{"compound": "trigonal AgInOTe", "space_group": "P3m1, no. 156", "system": "same cell size and shape as AgInOSe", "method": "DFT (PBE)", "remark": "doubtful", "mean Fermi velocity [10⁵ m/s]": 4.698}
{"compound": "trigonal EuSnN₂ (europium tin nitride)", "space_group": "P3m1, no. 156", "method": "DFT (r2SCAN)", "mean Fermi velocity [10⁵ m/s]": 1.489, "largest spin moment on one atom [μB]": 6.271}
{"compound": "tetragonal ordered Rb₀.₅Li₀.₅Au", "space_group": "P4/mmm, no. 123", "system": "pressure: 4 GPa", "method": "DFT (PBEsol)", "remark": "doubtful", "mean Fermi velocity [10⁵ m/s]": 5.843}
{"compound": "face-centered cubic Ag", "method": "DFT (PBEsol)", "mean Fermi velocity [10⁵ m/s]": 14.16, "Drude plasma energy (mean over directions) [eV]": 9.204, "resistivity times mean free path, ρλ (mean over directions) [10⁻¹⁶ Ω m²]": 8.339, "measured": "plasma energy 9.2 eV (Drude plasma energy)"}
{"compound": "cubic Co", "space_group": "Fm3̄m, no. 225", "method": "DFT (LDA)", "mean Fermi velocity [10⁵ m/s]": 3.820, "largest spin moment on one atom [μB]": 1.595, "measured": "Co (cubic close-packed (fcc), nanocrystalline, Fm-3m): ordered moment 1.8 μB (film, 21.6 nm, for Co, 300 K, SQUID magnetometry)"}
{"compound": "cubic BaK₃ intermetallic", "space_group": "Fm3̄m, no. 225", "method": "DFT (LDA)", "remark": "doubtful", "mean Fermi velocity [10⁵ m/s]": 4.531}
{"compound": "trigonal Ni₂NBr", "space_group": "P3m1, no. 156", "method": "DFT (r2SCAN)", "remark": "doubtful", "mean Fermi velocity [10⁵ m/s]": 2.443}
{"compound": "RhCu2", "space_group": "P-3m1", "method": "vdW-DF-cx", "remark": "doubtful", "mean Fermi velocity [10⁵ m/s]": 3.745}
{"compound": "rhombohedral CoCdO₂ (cobalt cadmium oxide)", "space_group": "R3̄m, no. 166", "system": "same cell size and shape as CoNiO₂", "method": "DFT (PBE)", "mean Fermi velocity [10⁵ m/s]": 1.180, "spin polarisation near the Fermi level [%]": -71.89, "largest spin moment on one atom [μB]": 2.472}
{"compound": "PtCoO2", "space_group": "R-3m", "system": "-3% uniaxial strain along [11-20]", "method": "DFT (PBEsol)", "remark": "doubtful: two programs disagree under PBEsol", "mean Fermi velocity [10⁵ m/s]": 5.314}
{"compound": "tetragonal CuSnO₂ (copper tin oxide)", "space_group": "P4mm, no. 99", "method": "rev-vdW-DF2", "mean Fermi velocity [10⁵ m/s]": 3.659}
{"compound": "NiAl3", "space_group": "R-3m", "method": "DFT (r2SCAN)", "mean Fermi velocity [10⁵ m/s]": 7.355}
{"compound": "monoclinic Bi₃Ge (bismuth germanide)", "space_group": "Cm, no. 8", "method": "DFT (PBE)", "remark": "doubtful", "mean Fermi velocity [10⁵ m/s]": 8.756}
{"compound": "La2CdPb", "space_group": "Amm2", "method": "WC", "mean Fermi velocity [10⁵ m/s]": 1.813}
{"compound": "tetragonal TiNbN₂ (titanium niobium nitride)", "space_group": "P4/mmm, no. 123", "method": "DFT (LDA)", "remark": "doubtful", "mean Fermi velocity [10⁵ m/s]": 7.443}
{"compound": "L12 Ni₃Ge", "space_group": "Pm3̄m, no. 221", "method": "DFT (PBEsol)", "mean Fermi velocity [10⁵ m/s]": 1.649}
{"compound": "hcp Mg", "system": "pressure: 4 GPa", "method": "RPBE+D3", "remark": "doubtful", "mean Fermi velocity [10⁵ m/s]": 8.937}
{"compound": "L10 NiCu", "method": "DFT (PBEsol)", "mean Fermi velocity [10⁵ m/s]": 2.835}
{"compound": "L11 PtCu", "space_group": "R3̄m, no. 166", "system": "(0001)-plane biaxial strain: +1%, cell clamped out of plane", "method": "DFT (PBEsol)", "mean Fermi velocity [10⁵ m/s]": 7.210, "energy relative to the unstrained cell [meV/atom]": 4.143, "mean in-plane stress, positive in tension [GPa]": 5.052}
{"compound": "InAlNSb", "space_group": "P3m1", "system": "+3% shear strain between [11-20] and [1-100]", "method": "DFT (r2SCAN)", "remark": "doubtful", "mean Fermi velocity [10⁵ m/s]": 4.553}
{"compound": "HfOs", "space_group": "Pm-3m", "method": "DFT (PBE)", "remark": "doubtful", "mean Fermi velocity [10⁵ m/s]": 6.464}
{"compound": "cubic Ni₃Si (nickel silicide)", "space_group": "Pm3̄m, no. 221", "method": "DFT (PBEsol)", "mean Fermi velocity [10⁵ m/s]": 1.620}
{"compound": "CuI2", "space_group": "P4/mmm", "method": "LDA (VWN)", "mean Fermi velocity [10⁵ m/s]": 5.619}
{"compound": "rock-salt EuO", "system": "+0.5% uniaxial strain parallel to [111]", "method": "LAK", "mean Fermi velocity [10⁵ m/s]": 1.361, "largest spin moment on one atom [μB]": 6.475, "energy relative to the unstrained cell [meV/atom]": 0.110, "uniaxial stress, positive in tension [GPa]": 0.653, "measured": "unstrained EuO (rock salt, Fm-3m): ordered moment 6.9 μB (for Eu)"}
{"compound": "rhombohedral Cd", "space_group": "R3̄m, no. 166", "method": "r2SCAN+D3(BJ)", "remark": "doubtful", "mean Fermi velocity [10⁵ m/s]": 14.55}
{"compound": "4H-Au", "method": "DFT (PBEsol)", "remark": "doubtful", "mean Fermi velocity [10⁵ m/s]": 13.03}
{"compound": "tetragonal AuTlTe₂ (gold thallium telluride)", "space_group": "I4̄m2, no. 119", "system": "same cell size and shape as AgTlTe₂", "method": "DFT (r2SCAN)", "mean Fermi velocity [10⁵ m/s]": 7.226}
{"compound": "tetragonal In₂SbBi", "space_group": "P4mm, no. 99", "system": "pressure: 1.5 GPa", "method": "DFT (LDA)", "remark": "doubtful", "mean Fermi velocity [10⁵ m/s]": 6.713}
{"compound": "hexagonal close-packed Re", "method": "DFT (r2SCAN)", "remark": "doubtful", "mean Fermi velocity [10⁵ m/s]": 5.281}
{"compound": "hexagonal ordered Zr₀.₅Ti₀.₅N", "space_group": "P6̄m2, no. 187", "system": "(0001)-plane biaxial strain: +1.5%", "method": "LDA (VWN)", "remark": "doubtful", "mean Fermi velocity [10⁵ m/s]": 4.179}
{"compound": "B33 CuZr", "method": "DFT (r2SCAN)", "remark": "doubtful", "mean Fermi velocity [10⁵ m/s]": 2.589}
{"compound": "hexagonal ordered Si₀.₅Ge₀.₅", "space_group": "P6₃/mmc, no. 194", "method": "DFT (PBE)", "mean Fermi velocity [10⁵ m/s]": 11.68, "energy relative to the I-4m2 structure [meV/atom]": 30.21}